First-principles data

In experiments on Be2SiO4 (R-3), the shear modulus is 98.9 GPa (isotropic average of measured elastic constants). We ran r2SCAN on Be2SiO4 (Pc) and found that its elastic shear modulus is 98 GPa and its E is 239 GPa.
We ran PBEsol on HgThTeO6 (P212121) and found that its elastic shear modulus is 27 GPa and its E is 75 GPa.
We ran r2SCAN on Cu3Zn5Al3 (R3m) and found that its elastic shear modulus is 53 GPa and its E is 136 GPa.
We ran r2SCAN on ZrTaN (P4/nmm) and found that its elastic shear modulus is 111 GPa and its E is 285 GPa.
When CdIn2S4 (P-42m) is calculated with r2SCAN, the elastic shear modulus is 18 GPa and the E is 46.7 GPa.
We ran r2SCAN on filled skutterudite CeFe4P12 (Im-3) and found that its elastic shear modulus is 145 GPa and its E is 339 GPa.
When NaBaAsS3 (P-3) is calculated with r²SCAN+D3, the elastic shear modulus is 12 GPa and the E is 31 GPa.
When MnSiP5 (Cm) is calculated with PBEsol, the elastic shear modulus is 111 GPa and the E is 264 GPa.
When Ta4ReC4 (I4/m) is calculated with r2SCAN, the elastic shear modulus is 188 GPa and the E is 467 GPa.
When MgCoMo4O8 (F-43m) is calculated with r2SCAN, the elastic shear modulus is 60 GPa and the E is 165 GPa.
We ran r²SCAN+rVV10 on AlBP2 (I-42d) and found that its elastic shear modulus is 85 GPa and its E is 206 GPa.
We ran r2SCAN on ScZr2N3 (P63mc) and found that its elastic shear modulus is 172 GPa and its E is 418 GPa.
When Be2(BO3)(OH) (Pbca) is calculated with r2SCAN, the elastic shear modulus is 66 GPa and the E is 156 GPa.
When NiIr7Si8 (Pm) is calculated with r2SCAN, the elastic shear modulus is 98 GPa and the E is 256 GPa.
We ran r2SCAN on Cs3KGe (I-43m) and found that its elastic shear modulus is 1 GPa and its E is 3 GPa.
We ran r2SCAN on Fe3Ir2TeS12 (P21/m) and found that its elastic shear modulus is 56 GPa and its E is 131 GPa.
When NaV2Co2Sb3 (P3m1) is calculated with r2SCAN, the elastic shear modulus is 35 GPa and the E is 90 GPa.
When RuAsSe (P21/c) is calculated with r²SCAN+rVV10, the elastic shear modulus is 104 GPa and the E is 254 GPa.
When Ir3AlSi3 (P41212) is calculated with r2SCAN, the elastic shear modulus is 96 GPa and the E is 241 GPa.
We ran r2SCAN on LiAgSb2Se4 (P21/m) and found that its elastic shear modulus is 11 GPa and its E is 30 GPa.
We ran r²SCAN+U on Y2Cu2O5 (Pna21) and found that its elastic shear modulus is 54 GPa and its E is 143 GPa.
We ran r2SCAN on Li2SiAs2 (Fdd2) and found that its elastic shear modulus is 27 GPa and its E is 67 GPa.
We ran PBEsol on CoNi4Zn2Si8 (R-3m) and found that its elastic shear modulus is 51 GPa and its E is 139 GPa.
When Na3B4C4 (P-6m2) is calculated with r2SCAN, the elastic shear modulus is 77 GPa and the E is 193 GPa.